DFT results

r²SCAN run on Ni5PtZn2 in Cmmm finished: ΔEf = -0.17 eV atom⁻¹
r²SCAN run on Sc4MgAgGa2 in R-3m finished: reflectivity (450 nm) = 49 %, reflectivity (550 nm) = 51 %, reflectivity (633 nm) = 54 %, reflectivity (650 nm) = 55 %
r²SCAN run on BaSF6 in C2 finished: CBM effective mass = 2.40 m_0
GW (G₀W₀@r2SCAN) run on rock-salt SrTe in Fm-3m finished: calculated minimum direct energy gap = 4.11 eV, quasiparticle residue at the top of the valence band = 0.79, quasi-particle pole strength at the conduction band bottom = 0.81, calculated energy gap including spin-orbit interaction = 3.03 eV, calculated minimum direct band gap with spin-orbit coupling = 3.87 eV [measured: smallest direct gap 3.6 eV (optical spectroscopy)]
r²SCAN run on Th3P4-type Gd3S4 finished: magnetic moment = 0.00 μB per atom
r²SCAN run on intermetallic Ba3Ir2Zn7 in I4/mmm finished: interband imaginary permittivity ε″ at 3 eV = 8.3, interband imaginary permittivity ε″ at 5 eV = 6.2
r2SCAN+rVV10 run on cesium praseodymium bismuth sulfide Cs2PrBiS4 in P2/m finished: ΔEf = -1.53 eV atom⁻¹
r²SCAN run on intermetallic ScTi2Ta in P4/mmm finished: average Sc Bader charge = 1.10 e, average Ti Bader charge = 0.20 e, average Ta Bader charge = -1.51 e
r²SCAN run on lutetium telluride Lu7Te in Cmcm finished: average Lu Bader charge = 0.25 e, average Te Bader charge = -1.74 e
r²SCAN run on Zr3SiC2 in P63/mmc finished: mean Zr Bader volume = 12.7 Å3, mean Si Bader volume = 24.0 Å3, mean C Bader volume = 14.7 Å3
r²SCAN run on TaFeCo in Imma finished: unscreened free-electron (Drude) plasma energy = 3.67 eV, smallest principal value of unscreened ħω_p = 3.52 eV, lowest plasmon energy = 20.45 eV, −ε′/ε″ (633 nm) = 0.08, absorptance averaged over the solar spectrum in the opaque limit = 38 %, luminous transmittance T_lum for a 10 nm thin film = 17 %
r2SCAN+rVV10 run on cesium terbium cadmium telluride CsTbCdTe3 in Cmcm finished: C11 = 51.4 GPa, C12 = 13.4 GPa, C13 = 10.3 GPa, C22 = 26.9 GPa, C23 = 9.6 GPa, C33 = 65.0 GPa
r²SCAN run on platinum trifluoride in R-3 finished: mean Pt Bader volume = 14.6 Å3, mean F Bader volume = 13.0 Å3
r²SCAN run on intermetallic RbK2LiPb4 in Cmcm finished: abs(CQ) for K = 1.37 MHz, highest ν_NQR(K) = 0.726 MHz, lithium electric field gradient (Vzz) = -0.14 ×10²¹ V/m², EFG asymmetry parameter η at the Li site = 0.03, abs(CQ) for Li = 0.135 MHz, highest ν_NQR(Li) = 0.068 MHz
r²SCAN run on Cu5ZnGa2 in I4/mmm finished: n(Ga 4p) per atom summed over filled states = 2.7, centre of gravity of the occupied Ga 4p states with respect to the Fermi energy = -4.57 eV
r²SCAN run on Cs2RbPa2O7 in I4/mmm finished: unscreened free-electron (Drude) plasma energy = 1.56 eV, smallest principal value of unscreened ħω_p = 0.66 eV, lowest plasmon energy = 0.99 eV, energy width of the transparent range above the plasmon = 3.31 eV, absorptance averaged over the solar spectrum in the opaque limit = 84 %, luminous transmittance T_lum for a 10 nm thin film = 91 %